crystal & symmetry & system & functional & remark & result & experiment \\
\hline
NiAl$_2$O$_4$ & #141 & - & DFT (LDA) & - & D(E) averaged from about 0.4 eV below to about 0.4 eV above E$_F$ 0.439 states/eV per atom; spin polarisation in the vicinity of the Fermi level -99.94 %; maximum spin magnetic moment on a single atom 1.585 μB & - \\
Ni & Fm-3m & Sc substituting for Ni, 1 in 27 & DFT-r2SCAN & doubtful & total magnetization of the cell 17.45 μB & - \\
NiBi$_3$ & #62 & - & HISS & - & D(E) averaged from about 0.4 eV below to about 0.4 eV above E$_F$ 0.384 states/eV per atom & - \\
LaIr$_3$Pt$_2$ & #191 & substitutional Ba on the La site (Ba$_{La}$), 1 of 6 replaced & PET-OMAD-S (machine-learned potential) & - & substitution energy 1.52 eV & - \\
Ag$_2$ZnGeTe$_4$ & #82 & substitutional Si on the Ge site (Si$_{Ge}$), 1 of 4 replaced & B1WC & - & calculated largest gap near E$_F$ 0.930 eV; calculated electronic gap between occupied and empty levels 0.930 eV & - \\
HfPtS$_2$Se$_2$ & #156 & neutral S vacancy defect (Vac$_{S}$) (next to 3 Pt), supercell of 24 atoms & rev-vdW-DF2 & - & calculated electronic gap between occupied and empty levels 0.127 eV & - \\
Fe2PtAu & P4/mmm & (110) surface, 5.7 Å film & PBEsol+DMFT & - & largest screened d-shell local moment in the paramagnetic phase 2.876 μB; maximum equal-time d-shell moment 2.982 μB & - \\
HoAg2In & Fm-3m & - & DFT-PBEsol & - & lattice parameter along the a axis 6.902 Å & a = 6.893 Å (diffraction) \\
TaIr$_5$ & #65 & (010)-oriented surface, t$_{film}$ = 11.6 Å & DFT-r2SCAN & - & E$_{surf}$ 2.86 J m⁻² & - \\
Ag$_3$Al & #12 & (100)-oriented surface, t$_{film}$ = 8.0 Å & DFT (LDA) & - & work function φ 4.62 eV & - \\
Sb$_6$SSe$_3$Te$_5$ & #8 & - & OFR2 & - & calculated E$_g$ 0.24 eV & - \\
Mo$_2$Ru$_3$Si$_3$Ge$_2$ & #10 & neutral antisite Ge on the Si sublattice (Ge$_{Si}$) (next to 2 Ge, 4 Mo, 4 Ru and 4 Si), supercell of 30 atoms & DFT (LDA) & - & D(E) averaged from about 0.4 eV below to about 0.4 eV above E$_F$ 0.621 states/eV per atom & - \\
HgAsP & #160 & (11-20)-oriented surface, t$_{film}$ = 3.5 Å & optB88-vdW & - & D(E) averaged from about 0.2 eV below to about 0.2 eV above E$_F$ 0.408 states/eV per atom & - \\
LiCdBO3 & P-1 & (001) surface, 16.5 Å film & r2SCAN+D4 & - & E$_{vac}$ − E$_{CBM}$ 3.00 eV & - \\
Rh$_2$PdSb & #139 & substitutional Pt on the Rh site (Pt$_{Rh}$), 1 of 16 replaced & DFT-r2SCAN & - & substitution energy 0.04 eV & - \\
BiGaSe$_3$ & #2 & - & DFT (LDA) & - & calculated largest gap near E$_F$ 0.295 eV; calculated electronic gap between occupied and empty levels 0.295 eV & - \\
Ti$_4$TaAl$_5$ & #10 & - & r2SCAN+SOC & - & D(E) averaged from about 0.2 eV below to about 0.2 eV above E$_F$ 0.712 states/eV per atom & - \\
Ba3SrIn2Ga2O10 & P1 & - & DFT-HSE06 & - & calculated E$_g$ 3.03 eV & - \\
Pd2AgZn6 & P-62m & (10-10) surface, 19.2 Å film & DFT-PBEsol & - & work function φ 4.70 eV & - \\
Cu$_2$MnGeS$_4$ & #42 & - & DFT-r2SCAN & - & maximum spin magnetic moment on a single atom 4.157 μB & Cu2MnGeS4 (Pmn21): ordered moment 4.3 μB (for Mn, neutron diffraction) \\
V$_2$Rh$_3$ & #71 & (110)-oriented surface, t$_{film}$ = 4.3 Å & DFT-r2SCAN & - & D(E) averaged from about 0.2 eV below to about 0.2 eV above E$_F$ 0.999 states/eV per atom & - \\
LiCrSe$_2$ & #166 & (11-20)-oriented surface, t$_{film}$ = 14.6 Å & HISS & doubtful: it includes the strain energy of another functional's geometry & E$_{surf}$ 0.89 J m⁻² & - \\
Sr$_2$NiPt$_3$Ge$_4$ & #115 & - & vdW-DF3-opt2 & - & calculated E$_g$ 0.00 eV & - \\
NaF$_3$ & #166 & (11-20)-oriented surface, t$_{film}$ = 3.7 Å & DFT-PBEsol & - & calculated minimum direct band gap 2.313 eV & - \\
Sc$_4$As$_3$S & #65 & - & DFT-r2SCAN & - & lattice parameter along the a axis 7.657 Å; b-axis length 10.82 Å; lattice parameter c 3.829 Å; ρ$_{calc}$ 4.571 g/cc; mean nearest-neighbour distance 2.704 Å; average nearest-neighbor distance around As (CN = 6) 2.706 Å & - \\
MgCoO$_3$ & #148 & (0001)-oriented surface, t$_{film}$ = 9.0 Å & HISS & - & maximum spin magnetic moment on a single atom 1.121 μB & - \\
La$_8$AsTe$_4$S$_3$ & #166 & neutral As self-interstitial (As$_{i}$), supercell size: 32 atoms, reference: pure elements & DFT-r2SCAN & - & defect formation energy 2.05 eV & - \\
Cr$_5$Fe$_3$ & #65 & (010)-oriented surface, t$_{film}$ = 7.9 Å & DFT-r2SCAN & doubtful: the reference from which the result counts may be unsound & E$_{surf}$ 2.58 J m⁻² & - \\
Ga$_2$S$_2$Te & #109 & substitutional Cl on the Te site (Cl$_{Te}$), 1 of 6 replaced & PET-OMat-S (machine-learned potential) & - & substitution energy -0.33 eV & - \\
LuAlH$_4$F$_2$ & #139 & - & DFT-HSE06 & doubtful: the cell and its end members may not have kept one structure & ΔE$_{mix}$ vs. Fm-3m LuAlF$_6$ and Fm-3m LuAlH$_6$ 9.871 meV per atom & - \\
Sn$_4$Zn$_4$Te$_7$Se & #8 & - & LDA+SOC & doubtful & D(E) averaged from about 0.4 eV below to about 0.4 eV above E$_F$ 0.153 states/eV per atom & - \\
Sc$_4$FeBi & #15 & (001)-oriented surface, t$_{film}$ = 10.3 Å & r2SCAN+SOC & - & D(E) averaged from about 0.2 eV below to about 0.2 eV above E$_F$ 0.894 states/eV per atom & - \\